First-principles data

Measurements on Ta (P-421m) find a volume of 18.41 Å³/atom (diffraction). At the DFT (PBE) level, fcc Ta shows a cell volume per atom of 18.8 A^3/atom.
At the Tersoff (force field) level, rhombohedral ordered Ge$_{0.75}$Si$_{0.25}$ [R$\bar{3}$m, No. 166] shows a cell volume per atom of 21.9 A^3/atom.